With PBE, we obtain for TaVS5 in I4mm (at 4 GPa) a volume of 29.4 Å³/atom.

With PBE, we obtain for AuHgSn8 in C222 a volume of 27.3 Å³/atom.

With PBE, we obtain for AgCdVO4 in Pnma (uniaxial strain ε = -2.4% along [001]) a volume of 13.9 Å³/atom. As measured, unstrained AgCdVO4 (Pnma) has a volume of 13.29 Å³/atom (diffraction).

Calculations on elemental manganese in P4_132 with PET-MAD-S 1.6 (machine-learned potential) yield a volume of 10.6 Å³/atom. In experiments on Mn (I-43m), the volume is 12.20 Å³/atom (diffraction).